Calculations on BaAl2B2O7 (R32, no. 155) with r²SCAN yield a mean high-frequency relative permittivity of 2.404, a long-wavelength index of refraction (isotropic average) of 1.551 and a birefringence Δn (n_e − n_o) of -0.077. Experimentally, it has an electronic permittivity of 2.3 (along c, square of the refractive index at the longest measured wavelength).